Calculated properties

- Tl4HfS4 in No. 2: r²SCAN+rVV10 cell volume per atom 26.2 Å³ per atom [experiment: volume = 26.25 Å³/atom (296 K, diffraction)]
- AgCuZnSiS4 in No. 7: HSE06 ΔEf -0.67 eV/atom
- BaCuH (10-13) surface in No. 194: r²SCAN surface energy σ 0.41 J m-2
- KAlF4 in P4/mbm: r²SCAN+rVV10 ΔEf -3.69 eV/atom
- NaCrP in No. 129: HSE06 calculated band gap Eg 0.00 eV
- Cs2Cd3S4 in Pnma: r²SCAN+rVV10 cell volume per atom 28.9 Å³ per atom
- Rb2HgSe in Fm-3m: r²SCAN+rVV10 ΔEf -0.92 eV/atom
- Zn2AsI in No. 33: HSE06 calculated band gap Eg 2.32 eV